Simulation summary

* CuHg2GaTe3S in Cm: HSE06 calculated band gap 0.63 eV
* Pb4CdSTe4 in R-3m, +1.6% biaxial strain in the (0001) plane, other dimensions held: MS-PBEl calculated band gap 0.63 eV
* Ni2B in I4/mcm, +2.4% uniaxial strain along [001]: OFR2 calculated band gap 0.00 eV; vs measured: unstrained Ni2B (I4/mcm): band gap = 0 eV (metallic, no gap)
* Cs2VMnF6 in Fm-3m: HSE06 calculated band gap 4.09 eV
* SrVF6 in No. 166, +1% equibiaxial strain in (11-20): PBEsol calculated band gap 0.00 eV
* Ca3GeO in Imma: CAM-B3LYP calculated band gap 2.96 eV; vs measured: optical gap = 0.8 eV (from a Tauc plot for a direct gap, at room temperature, by diffuse reflectance, on a pressed powder)
* Sn4SSe2Te in No. 12, at the lattice parameters of Pb4SSe2Te: r2SCAN calculated band gap 0.00 eV
* Sr2OIBr in No. 46, -1.5% equibiaxial strain in (100): r²SCANh calculated band gap 4.87 eV
* chalcopyrite zinc germanium arsenide, uniaxial strain ε = -2% along [100]: HSE06 calculated band gap 1.00 eV; vs measured: unstrained ZnGeAs2 (chalcopyrite, I-42d): band gap = 1.15 eV (300 K)
* Cs2Rb2Br3I in Cmmm: GW (G₀W₀@HSE06) calculated band gap 6.46 eV
* AuIrS2 in No. 166, at the lattice parameters of AgIrS2: MS-B86bl calculated band gap 1.10 eV
* ZnCdGeSe4 in No. 82: HSE06 calculated band gap 2.52 eV
* ScPtGa in No. 187: HSEsol+SOC calculated band gap 0.00 eV
* CdZn2Te3 in No. 9, +1.5% equibiaxial strain in (001): DD-RSH-CAM calculated band gap 2.07 eV
* InAsS4 in No. 82: DD-RSH-CAM calculated band gap 3.70 eV
* Lu2TiO5 in No. 63: HISS calculated band gap 5.56 eV